{"formula": "V2Ag3Zn", "sg": "P4/mmm", "xc": "r2SCAN", "remark": "not the ground state; doubtful", "density ρ [g/cc]": 8.893, "mean nearest-neighbour (NN) spacing [Å]": 2.727, "a [Å]": 2.727, "lattice constant c [Å]": 12.33, "average distance from the Ag site to its 12 nearest neighbors [Å]": 2.787}
{"formula": "InGaAl2Sb2As2", "sg": "Cm", "xc": "MACE-MPA-0 (machine-learned potential)", "Debye temperature from elastic constants [K]": 233.7}
{"formula": "NiAu3", "sg": "P63/mmc", "xc": "HSE06", "D(E) averaged from about 0.2 eV below to about 0.2 eV above EF [states/eV per atom]": 0.330}
{"formula": "InGaO2", "sg": "R-3m", "xc": "r2SCAN", "D(E) averaged from about 0.4 eV below to about 0.4 eV above EF [states/eV per atom]": 0.040, "frequency of the highest optical mode at Γ in the computed cell [cm⁻¹]": 639.2}
{"formula": "HgHBr", "sg": "P1", "xc": "PBEsol", "remark": "doubtful", "lattice constant c [Å]": 11.89}
{"formula": "SrCa2P2", "sg": "P-3m1", "xc": "PBEsol", "remark": "without LO-TO splitting", "highest optical phonon frequency at Γ [cm⁻¹]": 264}
{"formula": "Zr5In3", "sg": "Cmmm", "xc": "optPBE-vdW", "D(E) averaged from about 0.2 eV below to about 0.2 eV above EF [states/eV per atom]": 0.955}
{"formula": "A15 Nb3Ge", "case": "ε_[001] = +1.5%, uniaxial", "xc": "HSE06", "calculated band gap Eg [eV]": 0.0, "lab value": "unstrained Nb3Ge (Pm-3n): band gap 0 eV (a metal, no gap)"}